Calculated properties

Calculations on ordered Mg₀.₂₅Cd₀.₂₅Zn₀.₅O in P2/m, No. 10 with SevenNet-l3i5 (machine-learned potential) yield an energy of mixing from MgZnO2 and CdZnO2 in the R-3m structure of 42.75 meV/atom.
With PBE, we obtain for neutral selenium on the tellurium site (next to 1 Bi and 2 In) in a sheet of Bi₂InSbTe₃Se₃ (pure-element reservoirs, 20-atom supercell) a defect formation energy of -0.29 eV.
With WC, we obtain for a neutral molybdenum vacancy defect in ordered W₀.₅Mo₀.₅Si₂ in C2/m, No. 12 (36 atoms per supercell) a density of states within about 0.4 eV of the Fermi level of 0.132 states/eV per atom.
Calculations on the (110) surface of CuAl4 in Immm (9.0 Å film) with rSCAN yield a density of states within about 0.2 eV of the Fermi level of 0.375 states/eV per atom.
Calculations on an ultrathin sheet of hafnium(IV) telluride (HfTe₂) in P-3m1, No. 164 (1 monolayer) with LDA yield a work function of 4.95 eV.
With HSE06@PBE, we obtain for a sheet of InGaSeTe in Cm (2 layers) a theoretical smallest direct gap of 1.827 eV.
With PET-MAD-S 1.6 (machine-learned potential), we obtain for wurtzite indium(III) phosphide a volume of 25.7 Å³/atom. Measurements on InP (F-43m) find a volume of 25.27 Å³/atom (diffraction).
With PBE, we obtain for cesium nickel trichloride (CsNiCl₃) in P6₃/mmc, No. 194 a lattice constant a of 7.363 Å, a lattice constant c of 6.013 Å, a density of 3.505 g/cm³, a mean distance to the nearest neighbour of 2.673 Å and a mean distance from Ni to its 6 nearest neighbours of 2.419 Å. When it is measured, a = 7.176, c = 5.917 Å (295 K, powder X-ray diffraction).
Calculations on the (110) surface of ordered Hf₀.₅Ti₀.₅O₂ in C2/m, No. 12 (7.2 Å thick film) with PBEsol yield an ionization energy of 7.46 eV.
Calculations on α-zirconium in P6₃/mmc, No. 194 with PBEsol yield a lattice constant a of 3.184 Å, a lattice constant c of 5.122 Å, a density of 6.736 g/cm³, a mean distance to the nearest neighbour of 3.153 Å and a mean distance from Zr to its 12 nearest neighbours of 3.168 Å. As measured, Zr (P63/mmc) has a = 3.231, c = 5.148 Å (α, hcp, 298 K) and a density of 6.52 g/cm³ (α, hcp, 293 K).
Calculations on the (001) surface of B20 manganese silicide in P2₁3, No. 198 (9.0 Å thick film) with PW91 yield a net moment of 0.77 μB/atom.
With SevenNet-0 (machine-learned potential), we obtain for TiVSi₄ in F222, No. 22 an energy of formation of -0.53 eV/atom.
Calculations on TiCu₆Ni in Pmm2, No. 25 with PBEsol yield a density of states within about 0.4 eV of the Fermi level of 0.688 states/eV per atom.
With AM05, we obtain for Mn substituting for Ti in TiPd2Zn in P4/mmm (12.5% Mn) a density of states within about 0.4 eV of the Fermi level of 0.782 states/eV per atom, a spin polarisation near the Fermi level of -3.83 %, a net spin moment of the cell of 4.066 μB and a largest spin moment on one atom of 3.784 μB.
Calculations on Al₄As₃PO₁₆ in I-4, No. 82 with MACE-MPA-0+D3(BJ) (machine-learned potential) yield an elastic constant C44 of 17.14 GPa, a highest zone-centre vibration of the computed cell of 1093 cm⁻¹, an energy of mixing from AlAsO4 and AlPO4 in the I-4 structure of 0.429 meV/atom, a Poisson's ratio (Hill average) of 0.145, a longitudinal speed of sound in a polycrystal of 4.112 km/s and a transverse speed of sound in a polycrystal of 2.650 km/s.
With CHGNet 0.3.0 (machine-learned potential), we obtain for the (10-10) surface of NiAs-type chromium monoantimonide (10.4 Å thick film) a surface energy of 0.57 J/m2.
Calculations on an ultrathin sheet of PbSn₂O₃ in Pmmn, No. 59 (1 monolayer) with LDA yield a cleavage energy of 0.48 J/m2.
Calculations on TiSiC₂ in P-4m2, No. 115 with PBE0 (remark: doubtful: it includes the strain energy of another functional's geometry) yield an energy of mixing from SiC and TiC in the F-43m structure of 172.8 meV/atom.
Calculations on Cd2GeSiO6 in P21/c with r²SCAN yield a theoretical band gap of 2.61 eV.
With PW91, we obtain for a substitutional bismuth impurity at the tin site (site 1 of 2) in HfSn₂GeO₈ in Cmm2, No. 35 (sublattice concentration 1/4) a theoretical widest gap near the Fermi level of 0.958 eV and a theoretical gap between filled and empty levels of 0.000 eV.
Calculations on Ba substituting for Lu in LuSc2N3 in C2/m (1 in 5) with SCAN (remark: doubtful: it includes the strain energy of another functional's geometry) yield a substitution energy of 7.29 eV.
Calculations on the (110) surface of ordered Hf₀.₅Zr₀.₅O₂ in I4₁/a, No. 88 (3.6 Å thick film) with PBEsol yield a surface energy of 0.99 J/m2.
Calculations on ordered Hf₀.₅Zr₀.₅Al₃ in Cmcm, No. 63 with LAK (remark: doubtful) yield a density of states within about 0.4 eV of the Fermi level of 0.225 states/eV per atom.
Calculations on L12 Ni₃Fe in Pm-3m, No. 221 with EAM (force field) yield a volume of 10.4 Å³/atom. Experimentally, it has a volume of 11.14 Å³/atom (diffraction).
Calculations on the (100) surface of ordered PbSe₀.₆Te₀.₄ in C2/m, No. 12 (19.4 Å thick film) with MACE-MPA-0 (machine-learned potential) yield a surface energy of 0.26 J/m2.
With PBE+D3(BJ), we obtain for an ultrathin sheet of ordered In₀.₅Ga₀.₅Se in P6₃mc, No. 186 (3 monolayers) a cleavage energy of 0.31 J/m2.
With r²SCAN, we obtain for a substitutional cadmium impurity at the gallium site (site 2 of 2) in ordered In₀.₄Ga₀.₄Al₀.₂As in R3m, No. 160 (sublattice concentration 1/8) a theoretical widest gap near the Fermi level of 0.505 eV and a theoretical gap between filled and empty levels of 0.000 eV.
Calculations on CoNiAs2 in P-3m1 with optB86b-vdW yield a density of states within about 0.2 eV of the Fermi level of 0.690 states/eV per atom and a mean Fermi velocity of 4.382 10⁵ m/s.
Calculations on the (11-20) surface of La2SSe2 in P-6m2 (4.6 Å film) with r²SCAN yield a theoretical smallest direct gap of 1.473 eV.
Calculations on a substitutional arsenic impurity at the selenium site in a sheet of ordered GeS₁.₅Se₀.₅ (sublattice concentration 1/6) with PBE+D3 (remark: doubtful) yield a work function of 5.58 eV.
With PBE, we obtain for the (10-10) surface of NiAs-type nickel(II) selenide (6.3 Å thick film) (remark: doubtful: it includes the strain energy of another functional's geometry) a surface energy of 0.30 J/m2.
Calculations on the (100) surface of PtNiGeSi in Pmn2₁, No. 31 (7.1 Å thick film) with PBE yield a surface energy of 1.40 J/m2.